Simulation summary

PtAlPb [#74]
functional: PBE
average volume per atom: 20 Å^3/atom

Al₂NP [#166]
functional: LDA
average volume per atom: 12 Å^3/atom

CoFe [#221]
functional: PBEsol
average volume per atom: 11 Å^3/atom
experiment: volume = 11.66 Å³/atom (diffraction)

titanium aluminide [#187]
functional: EAM (force field)
average volume per atom: 18 Å^3/atom

TaGeSi [#153], +1% biaxial strain parallel to (11-20)
functional: PBE
average volume per atom: 16 Å^3/atom

Ga2ScAlO6 [R3], R3 order with 88% unlike pairs
functional: SevenNet-0 (machine-learned potential)
average volume per atom: 10 Å^3/atom

ordered KTa₀.₅Nb₀.₅O₃ [#6], -3% biaxial strain parallel to (001)
functional: PBEsol
average volume per atom: 12 Å^3/atom

GaTaSe₄ [#10], under uniaxial strain of +1.5% in the [001] direction
functional: rev-vdW-DF2
average volume per atom: 24 Å^3/atom

Ga₂Si₂O₇ [#227], P = 6 GPa
functional: rSCAN
average volume per atom: 8 Å^3/atom

YGa3N4 [Cmmm]
functional: PET-MAD-S 1.6 (machine-learned potential)
average volume per atom: 11 Å^3/atom

GeSiAs₂O [#9], -1.2% biaxial strain parallel to (100)
functional: PBEsol
average volume per atom: 20 Å^3/atom

YFeS₃ [#221]
functional: PET-OMat-S (machine-learned potential)
average volume per atom: 18 Å^3/atom

In2PAs [I-42d], +1% uniaxial strain along [001]
functional: LDA
average volume per atom: 26 Å^3/atom

GaAl₆As₅Sb₂ [#160], -0.8% biaxial strain parallel to (0001)
functional: PET-OMat-S (machine-learned potential)
average volume per atom: 25 Å^3/atom

InGaS₃ [#148], under uniaxial strain of -0.75% in the [0001] direction
functional: r²SCAN+D3(BJ)
average volume per atom: 20 Å^3/atom

Zr₃Si₃N₈ [#146], under uniaxial strain of +0.5% in the [0001] direction
functional: MACE-MPA-0+D3(BJ) (machine-learned potential)
average volume per atom: 12 Å^3/atom

ordered In₁.₅Al₀.₅NSb [#25]
functional: PET-OMAD-S (machine-learned potential)
average volume per atom: 22 Å^3/atom

ordered Sn₀.₆Si₀.₄ [#160]
functional: PBE
average volume per atom: 30 Å^3/atom

hexagonal La2O3 [P-3m1], +1.6% biaxial strain in the (0001) plane
functional: r2SCAN
average volume per atom: 17 Å^3/atom
experiment: unstrained La2O3 (Ia-3): volume = 18.62 Å³/atom (diffraction)

PbHfH₆ [#12]
functional: PET-OMAD-S (machine-learned potential)
average volume per atom: 9 Å^3/atom

orthorhombic zinc silicon nitride [#33], P = 15 GPa
functional: LDA
average volume per atom: 9 Å^3/atom

Li2HfMoO6 [C2], -1.6% biaxial strain in the (010) plane
functional: PBE
average volume per atom: 12 Å^3/atom

TaSi [P63/mmc], at 4.5 GPa
functional: r2SCAN
average volume per atom: 20 Å^3/atom

ZnB₂ZrO₆ [#148]
functional: MACE-MPA-0 (machine-learned potential)
average volume per atom: 10 Å^3/atom

Pb₃Si₅ [#21]
functional: r2SCAN
average volume per atom: 22 Å^3/atom

ordered PbSe₀.₆Te₀.₄ [#12], -2.4% biaxial strain parallel to (0001)
functional: rev-vdW-DF2
average volume per atom: 32 Å^3/atom

Ir2Pt2AlAs [P4mm]
functional: LAK
average volume per atom: 16 Å^3/atom

ZrCuInBi [#129], +1% biaxial strain parallel to (001)
functional: MACE-MPA-0 (machine-learned potential)
average volume per atom: 22 Å^3/atom

ordered Mg₀.₂Zn₀.₈S [#160], -1.5% biaxial strain parallel to (0001)
functional: PBEsol
average volume per atom: 19 Å^3/atom

TiSiO4 [F-43m]
functional: LAK
average volume per atom: 21 Å^3/atom

CdHgSTe [P2], +3% biaxial strain in the (100) plane
functional: PET-OMat-S (machine-learned potential)
average volume per atom: 29 Å^3/atom

Mo3P [I-42m], -1.2% biaxial strain in the (001) plane
functional: PBEsol
average volume per atom: 14 Å^3/atom
experiment: unstrained Mo3P (I-42m): volume = 14.46 Å³/atom (173 K, diffraction)